Computed values

crystal, symmetry, case, theory, result, measured
RbCuMnN₂, P4̄m2, under an applied pressure of 4.5 GPa, PBE, lattice parameter a 3.549 Å; unit cell dimension c 6.215 Å; ρ_calc 4.919 g/cm^3; mean nearest-neighbour (NN) spacing 2.153 Å; shortest Mn nearest-neighbour distance 1.978 Å; longest center-to-vertex distance in the Mn coordination polyhedron 1.978 Å, -
Li₄NiHg₂Sn, R3m, -, r2SCAN, lattice parameter a 4.485 Å; unit cell dimension c 22.61 Å; ρ_calc 7.670 g/cm^3; mean nearest-neighbour (NN) spacing 2.641 Å; shortest Li nearest-neighbour distance 2.516 Å; longest center-to-vertex distance in the Li coordination polyhedron 3.370 Å, -
ScIn₂GaN₄, Cm, -, PBEsol, lattice parameter a 12.52 Å; b-axis length 3.428 Å; unit cell dimension c 5.939 Å; ρ_calc 5.898 g/cm^3; mean nearest-neighbour (NN) spacing 2.037 Å; β angle of the conventional unit cell 117.9 degrees, -
Ti₄WC₅, R3̄m, under uniaxial strain of +2% in the [0001] direction, PBEsol, lattice parameter a 3.023 Å; unit cell dimension c 38.12 Å; ρ_calc 7.187 g/cm^3; mean nearest-neighbour (NN) spacing 2.151 Å; shortest Ti nearest-neighbour distance 2.142 Å; longest center-to-vertex distance in the Ti coordination polyhedron 2.172 Å, -
PZO (PbZrO₃), Amm2, -1% biaxial strain parallel to (001), PBE, lattice parameter a 4.124 Å; b-axis length 5.867 Å; unit cell dimension c 6.137 Å; ρ_calc 7.748 g/cm^3; mean nearest-neighbour (NN) spacing 2.107 Å; shortest Pb nearest-neighbour distance 2.386 Å, "PbZrO3 (Amm2): a = 4.134, b = 5.89, c = 5.897 Å (diffraction, on the paper's own axes); unstrained PbZrO3 (Pbam): density = 8.3 g/cm³"
VNiSi, F4̄3m, -, PBEsol, lattice parameter a 5.420 Å; ρ_calc 5.745 g/cm^3; mean nearest-neighbour (NN) spacing 2.347 Å; shortest V nearest-neighbour distance 2.347 Å; longest center-to-vertex distance in the V coordination polyhedron 2.347 Å, -
HgMg₃S₂Se₂, P3m1, -, r2SCAN, lattice parameter a 4.155 Å; unit cell dimension c 13.50 Å; ρ_calc 4.077 g/cm^3; mean nearest-neighbour (NN) spacing 2.500 Å; shortest Hg nearest-neighbour distance 2.566 Å; longest center-to-vertex distance in the Hg coordination polyhedron 2.667 Å, -
TlGaSeTe, C2, -, PBE, lattice parameter a 10.72 Å; b-axis length 8.435 Å; unit cell dimension c 6.953 Å; ρ_calc 6.384 g/cm^3; mean nearest-neighbour (NN) spacing 2.737 Å; β angle of the conventional unit cell 127.3 degrees, -
Cd3Zn3S5Te, P3m1, -, PBEsol, lattice parameter a 4.004 Å; unit cell dimension c 20.10 Å; ρ_calc 4.888 g/cm^3; mean nearest-neighbour (NN) spacing 2.419 Å, -
GaAlO₃, Cm, under an applied pressure of 3 GPa, PBEsol, lattice parameter a 11.95 Å; b-axis length 2.969 Å; unit cell dimension c 5.716 Å; ρ_calc 4.883 g/cm^3; mean nearest-neighbour (NN) spacing 1.820 Å; shortest Ga nearest-neighbour distance 1.811 Å, -
Pt₂Al₃, P3̄m1, -, PBE, lattice parameter a 4.239 Å; unit cell dimension c 5.239 Å; ρ_calc 9.597 g/cm^3; mean nearest-neighbour (NN) spacing 2.532 Å, "a = 4.209 Å (hexagonal); Pt2Al3 (phase not stated): density = 9.862 g/cm³ (phase stable below 1794 K, X-ray)"
Ru₂CoPdSi₈, R3m, under an applied pressure of 6 GPa, PBEsol, lattice parameter a 3.739 Å; unit cell dimension c 41.40 Å; ρ_calc 5.884 g/cm^3; mean nearest-neighbour (NN) spacing 2.349 Å, -
Mn₂RhC₂, Cmcm, -, PBE, lattice parameter a 2.843 Å; b-axis length 9.859 Å; unit cell dimension c 14.11 Å, -
ZnLi, Pm3̄m, -, PBEsol, lattice parameter a 3.031 Å; ρ_calc 4.314 g/cm^3; mean nearest-neighbour (NN) spacing 2.625 Å, -
HfV₃O₈, Pmmm, -, PBEsol, lattice parameter a 2.944 Å; b-axis length 6.507 Å; unit cell dimension c 6.526 Å; ρ_calc 6.101 g/cm^3; mean nearest-neighbour (NN) spacing 1.927 Å, -
Hf₂ZrTi₂N₅, R3̄m, under uniaxial strain of -1.5% in the [0001] direction, PBE, lattice parameter a 3.167 Å; unit cell dimension c 37.68 Å; ρ_calc 9.348 g/cm^3; mean nearest-neighbour (NN) spacing 2.201 Å; shortest N nearest-neighbour distance 2.170 Å; longest center-to-vertex distance in the N coordination polyhedron 2.260 Å, -
InGaO₃ II, -, +2% biaxial strain parallel to (0001), PBEsol, lattice parameter a 3.395 Å; unit cell dimension c 11.83 Å; ρ_calc 6.541 g/cm^3; mean nearest-neighbour (NN) spacing 1.999 Å; shortest In nearest-neighbour distance 2.207 Å; longest center-to-vertex distance in the In coordination polyhedron 2.207 Å, "unstrained InGaO3 (P63/mmc): a = 3.31, c = 12.039 Å (diffraction)"
Au4N3Br2Cl, C2, +3% uniaxial strain along [100], r2SCAN, lattice parameter a 11.80 Å; b-axis length 5.100 Å; unit cell dimension c 8.352 Å; ρ_calc 8.497 g/cm^3; longest center-to-vertex distance in the N coordination polyhedron 2.076 Å; mean transverse normal strain -0.977 %, -
Ga4PAsSb2, Pm, -1.2% uniaxial strain along [100], PBE, lattice parameter a 5.824 Å; b-axis length 4.203 Å; unit cell dimension c 8.433 Å; ρ_calc 5.054 g/cm^3; mean nearest-neighbour (NN) spacing 2.486 Å; shortest P nearest-neighbour distance 2.392 Å, -
TaSbO₅, Pm, -1.6% biaxial strain parallel to (100), LDA, lattice parameter a 3.847 Å; b-axis length 3.752 Å; unit cell dimension c 6.583 Å; ρ_calc 6.843 g/cm^3; mean nearest-neighbour (NN) spacing 1.902 Å; shortest Sb nearest-neighbour distance 1.877 Å, -
Li₂NiAs₂O₇, Imma, -, PBE+U, lattice parameter a 6.914 Å; b-axis length 13.56 Å; unit cell dimension c 7.311 Å, -
HfTi4N5, I4/m, -, r2SCAN, lattice parameter a 6.811 Å; unit cell dimension c 4.309 Å; ρ_calc 7.309 g/cm^3; mean nearest-neighbour (NN) spacing 2.110 Å; shortest N nearest-neighbour distance 2.099 Å; longest center-to-vertex distance in the N coordination polyhedron 2.185 Å, -
Nb₂CSi, R3̄m, -, PBEsol, lattice parameter a 3.143 Å; unit cell dimension c 19.52 Å; ρ_calc 6.737 g/cm^3; mean nearest-neighbour (NN) spacing 2.313 Å, -
Ge₃Ga₂Te₆, R3m, +1% biaxial strain parallel to (0001), rev-vdW-DF2, lattice parameter a 4.150 Å; unit cell dimension c 60.91 Å; ρ_calc 6.159 g/cm^3; mean nearest-neighbour (NN) spacing 2.831 Å; shortest Te nearest-neighbour distance 2.809 Å; longest center-to-vertex distance in the Te coordination polyhedron 2.989 Å, -
hexagonal tungsten(VI) oxide, P6/mmm, under an applied pressure of 10 GPa, PBE, lattice parameter a 7.317 Å; unit cell dimension c 3.781 Å; ρ_calc 6.588 g/cm^3; mean nearest-neighbour (NN) spacing 1.892 Å; shortest W nearest-neighbour distance 1.890 Å; longest center-to-vertex distance in the W coordination polyhedron 1.894 Å, "WO3 (P21/c) at ambient pressure: density = 7.16 g/cm³ (crystalline, approximate); WO3 (P6/mmm) at ambient pressure: a = 7.298, c = 3.899 Å (diffraction)"
GdYN₂, P6̄m2, under an applied pressure of 5 GPa, PBEsol, lattice parameter a 3.964 Å; unit cell dimension c 4.859 Å; ρ_calc 6.886 g/cm^3; mean nearest-neighbour (NN) spacing 2.289 Å; shortest N nearest-neighbour distance 2.289 Å; longest center-to-vertex distance in the N coordination polyhedron 2.430 Å, -
Pb₃SSeTe, P3m1, -, PBEsol, lattice parameter a 4.346 Å; unit cell dimension c 10.64 Å; ρ_calc 8.204 g/cm^3; mean nearest-neighbour (NN) spacing 3.037 Å, -
hexagonal Na3Sb, P63/mmc, at 2 GPa, r2SCAN, lattice parameter a 5.188 Å; unit cell dimension c 9.194 Å; ρ_calc 2.955 g/cm^3; mean nearest-neighbour (NN) spacing 3.022 Å; shortest Na nearest-neighbour distance 2.995 Å; longest center-to-vertex distance in the Na coordination polyhedron 3.372 Å, "Na3Sb (Na3As type, P63/mmc) at ambient pressure: a = 5.355, c = 9.496 Å, density = 2.67 g/cm³"
TiVP₄O₁₄, P1, -2% biaxial strain parallel to (001), PBE, lattice parameter a 4.792 Å; b-axis length 6.817 Å; unit cell dimension c 8.302 Å; ρ_calc 2.831 g/cm^3; mean nearest-neighbour (NN) spacing 1.573 Å; shortest O nearest-neighbour distance 1.519 Å, -
WPtSe4, P2/m, at 1 GPa, rVV10, lattice parameter a 5.554 Å; b-axis length 3.598 Å; unit cell dimension c 6.635 Å; ρ_calc 8.704 g/cm^3; mean nearest-neighbour (NN) spacing 2.567 Å; shortest Se nearest-neighbour distance 2.554 Å, -
LiVAsO₅, Pnma, -, PBE, lattice parameter a 7.689 Å; b-axis length 6.530 Å; unit cell dimension c 7.560 Å; ρ_calc 3.724 g/cm^3; mean nearest-neighbour (NN) spacing 1.742 Å; shortest Li nearest-neighbour distance 2.047 Å, "a = 7.592, b = 6.471, c = 7.422 Å (diffraction, on the paper's own axes)"
BeSnCTe, I2₁2₁2₁, under an applied pressure of 1.5 GPa, r2SCAN, lattice parameter a 5.130 Å; b-axis length 5.198 Å; unit cell dimension c 11.44 Å; ρ_calc 5.819 g/cm^3; mean nearest-neighbour (NN) spacing 2.146 Å; shortest Te nearest-neighbour distance 2.641 Å, -